First-principles data

Calculations on the Na3BiO4 (10-1) surface [P2/c] with r2SCAN yield an ionisation energy of 5.52 eV.
With r2SCAN, we obtain for the (010) surface of CuAlTeS [Cc] an ionisation energy of 5.37 eV.
Calculations on the (100) surface of In3AsP2 [Imm2] with r2SCAN yield an ionisation energy of 5.30 eV.
With r2SCAN, we obtain for the CaSnO3 (0001) surface [R-3] an ionisation energy of 4.40 eV. In the lab, CaSnO3 (Pnma) shows an ionisation energy of 8.305 eV (film, 12 nm, in situ UPS).